First-principles data

## Hf-Ni-Hg compound HfNi4Hg in F-43m
HSE06 results
V/N: 13.2 Å³/atom

## Mn-Fe-Pt-Ni compound MnFePtNi in Pmmm, +1.5% isotropic strain within the (001) plane
PBEsol results
magnetic moment: 0.00 μB/atom

## strontium nickel copper phosphide Sr2NiCuP2 in P-6m2
PBEsol+DMFT results
theoretical energy band gap: 0.00 eV

## kesterite Ag2CdSnSe4
LDA results
remark: doubtful: it includes the strain energy of another functional's geometry
E − E(I-42m ordering): -6.191 meV atom⁻¹

## manganese selenide (MnSe) in P63/mmc
r2SCAN results
remark: not the ground state; doubtful: it relaxed to a cell whose proportions differ from the given one's by over 8%
V/N: 20.6 Å³/atom
observed: MnSe (P63mc): volume 24.70 Å³/atom (diffraction)

## Cd4GeSiO8 in P2/m, on the lattice of Cd4SnSiO8
GW (G0W0 from r2SCAN) results
theoretical lowest direct band-gap energy E_dir: 1.712 eV

## MgZnBiSbN4 in Pc, -1% isotropic strain within the (001) plane
PET-OMat-S (machine-learned potential) results
strain energy per atom: 0.548 meV atom⁻¹
direction-averaged in-plane stress σ_ip (positive for tension): -0.608 GPa

## potassium lanthanum tin oxide KLaSn2O6 in P4/mmm
SCAN results
theoretical energy band gap: 2.21 eV

## BaCu2InSe3S in Cm, -1.5% uniaxial strain along [010]
r2SCAN results
a-axis length: 8.597 angstrom
unit-cell parameter b: 9.480 angstrom
lattice constant c: 6.444 angstrom
ρ: 5.476 g/cm3
mean distance to the closest neighbouring atom: 2.542 angstrom
minimum distance from Ba to its nearest neighbors: 3.179 angstrom

## molybdenum niobium carbide MoNbC2 in P-6m2, external pressure of 5 GPa
r2SCAN results
DOS within ~0.2 eV of E_F: 0.396 states/eV per atom
mean magnitude of the group velocity on the Fermi surface: 4.472 10⁵ m/s

## Ba2Au2Te2Se in C2/m, using the Ba2Ag2Te2Se cell parameters
r2SCAN results
theoretical energy band gap: 0.93 eV

## potassium hexafluoroaluminate (K3AlF6) in Fm-3m, +2% isotropic strain within the (001) plane
G0W0+BSE results
binding energy of the lowest Q = 0 exciton: 1.774 eV
refractive index n at 589 nm with electron-hole interaction: 1.378
observed: unstrained K3AlF6 (I41/a): refractive index 1.377 (at 589 nm)

## Ta-V-Pt compound TaVPt2 in P4/mmm, using the VCrPt2 cell parameters
HLE17 results
DOS within ~0.4 eV of E_F: 0.787 states/eV per atom

## Pd2Ni in I4/mmm, spins alternating (001) planes
PBEsol+SOC results
magnetic moment: 0.00 μB/atom

## scandium carbide Sc4C3 in I-43d, -2.4% isotropic strain within the (110) plane
HSE06 results
V/N: 12.9 Å³/atom

## Mg3YLu2Pd2Au in Amm2
PET-OMat-S (machine-learned potential) results
remark: without LO-TO splitting
maximum zone-center phonon frequency (no LO-TO splitting): 270 cm-1

## In4BPAs4 in Imm2
GFN1-xTB (tight binding) results
V/N: 23.7 Å³/atom

## Ba4Hg2AsP3 in P1, Cm atomic arrangement with 31% mixed pairs
MACE-MPA-0 (machine-learned potential) results
relative energy taking the Cm atomic ordering with 44% unlike-species pairs as zero: 6.731 meV atom⁻¹

## ordered Si0.5Sn0.5 in P-3m1, +2% uniaxial strain parallel to [11-20]
GFN1-xTB (tight binding) results
V/N: 27.6 Å³/atom

## Ti2InN MAX phase, +0.8% isotropic strain within the (10-10) plane
PET-MAD-S 1.6 (machine-learned potential) results
V/N: 14.6 Å³/atom

## Cu7Ni2Sn2Sb in P-3m1
PBEsol results
DOS within ~0.4 eV of E_F: 0.309 states/eV per atom

## V-Au compound VAu in P4/mmm, +3% uniaxial strain parallel to [001]
OFR2 results
V/N: 15.0 Å³/atom

## TiPtSn in P63/mmc, on the lattice of TiPtAl
r2SCAN results
DOS within ~0.2 eV of E_F: 0.654 states/eV per atom

## Hf6SnBi2 in P-62m, P-62m order with 42% unlike pairs
r2SCAN+SOC results
remark: doubtful: it includes the strain energy of another functional's geometry
E_form: -0.15 eV per atom

## Co-Pt-Cu compound CoPt2Cu3 in Pmmm, (001) biaxial strain, ε_∥ = +1.5%, ε_⊥ = 0
PBEsol results
remark: doubtful
E_MCA (positive: easy axis, negative: easy plane): 0.007 meV atom⁻¹
E_MCA/V (easy axis positive): 0.086 MJ/m³

## discandium carbide (Sc2C) in P-3m1
HSE06 results
E_form: -0.56 eV per atom

## calcium iron nickel phosphide Ca2FeNi3P4 in P-4m2
PET-OMat-S (machine-learned potential) results
remark: not the ground state
polycrystalline shear modulus in the Voigt-Reuss-Hill approximation: 57.52 GPa
Young's modulus (Voigt–Reuss–Hill average): 147.3 GPa
C11: 174.9 GPa
C12: 66.55 GPa
C13: 82.67 GPa
C33: 199.2 GPa

## strontium lead copper oxide Sr3PbCu2O6 in P-1, P-1 atomic arrangement with 44% mixed pairs
r2SCAN results
speed of sound (shear waves, polycrystal): 2.792 km s⁻¹
Debye temperature derived from elastic moduli: 379.5 K

## ordered Al3Te3.5Se0.5 in Pm, external pressure of 2 GPa
vdW-DF-cx results
remark: doubtful: the average over energy may be far from the value at the Fermi level itself, and can even change the other way
DOS within ~0.4 eV of E_F: 0.195 states/eV per atom

## Ga4Al2P3As3 in Pm
PET-OMat-S (machine-learned potential) results
softest optical mode frequency at q = 0 (negative if unstable): 57.30 cm-1

## inverse Heusler Fe2CoSi in F-43m, +2% isotropic strain within the (001) plane
LDA results
V/N: 10.4 Å³/atom

## Sc-Ir-Al compound Sc2Ir2Al in Immm
HSE06 results
V/N: 17.6 Å³/atom